Formula  Symmetry  Case  Functional  Computed bandgap [eV]  expt.
SrH2S2  #164  -  HSE  4.57  -
CaZnBiSb  #139  (100) biaxial strain, ε = -1%  HSE  0.00  -
Ta2Si  #140  +0.8% [110] uniaxial strain  HSE  0.00  unstrained Ta2Si (I4/mcm): band gap = 0 eV (metallic, no gap)
GeF4  #217  at 3 gigapascals  HSE06+D3  7.84  -
FrCrTe2  #166  -  AM05+U  0.19  -
Sn6SiO8  #216  -  LDA  1.47  -
Sc2PSe  #59  (001) biaxial strain, ε = -0.75%  optPBE-vdW  0.00  -
C12H14N4O6Zn  #2  at 0.5 gigapascals  SG4  2.28  -
VSn2S4Se2  P-3m1  -  r2SCAN+D3(BJ)  0.00  -
FeSCl7  #1  -  LDA  0.99  -
SnGe3Se3Te  #38  (100) biaxial strain, ε = +2%  r²SCAN  0.32  -
VNiAs  #62  +3% [100] uniaxial strain, lateral dimensions fixed  MGGAC  0.00  -
Ga5AlN6  #25  -  LDA  2.18  -
BaNb2O6  #51  (001) biaxial strain, ε = -1.2%  r²SCAN  2.35  unstrained BaNb2O6 (C2221): band gap = 3.84 eV (powder, diffuse reflectance)
Nb3TeSe5  #8  -  HSE06+D3(BJ)  0.00  -
Fe5SbAs3  Imm2  +6.75% shear strain between [001] and [100]  HSE  0.00  -
Ba2SiGeTe6  #2  P-1 ordered phase, 0% dissimilar pairs  BEEF-vdW  0.90  -
CsRbCd2SbAs  #38  -  SOGGA11  0.40  -
Ba6SSe3Te2  #12  -  CAM-B3LYP  5.46  -
NaCu2VTe4  P-42m  -  HSE  1.23  -
UIrSi  #62  (001) biaxial strain, ε = +1%  EV93  0.00  -
Zn6STe5  #156  (10-10) biaxial strain, ε = +3%  evGW0@r2SCAN  1.47  -
NbMoSeTe3  #187  -2.25% [1-100] uniaxial strain  HSEsol  0.00  -
BeZn3Se4  P-43m  +3% uniaxial strain along [001]  LDA  1.51  -